Calculated properties

## CdSnF6 (P312)
r²SCAN+D3(BJ) results
volume per atom: 14.4 Å3/atom
measured: CdSnF6 (R-3): volume 15.06 Å³/atom (diffraction)

## Ti2HfVGe2 (P-4m2)
DFT-LDA results
volume per atom: 15.7 Å3/atom

## InGa3P3As (R3m), biaxial ε∥ = -1%, (0001) plane
rVV10 results
volume per atom: 22.9 Å3/atom

## Nb2O5 (Pmmn)
r²SCAN+D3(BJ) results
volume per atom: 13.9 Å3/atom
measured: Nb2O5 (C2/c): volume 11.91 Å³/atom (diffraction)